{"compound": "Li3MnCrO5", "space_group": "C2/m", "method": "r2SCAN+U", "largest atomic moment [μB]": 2.64, "magnetisation [T]": 0.00, "lead of parallel spins over the best other order [meV per magnetic atom]": -15}
{"compound": "CrF2", "space_group": "P42/mnm", "expt.": "CrF2 (P21/c): ordered moment = 3.6 μB (for Cr, give or take 0.2, at 1.9 K, by neutron diffraction, on a powder)", "method": "r2SCAN", "largest atomic moment [μB]": 3.14, "magnetisation [T]": 1.12, "lead of parallel spins over the best other order [meV per magnetic atom]": 2}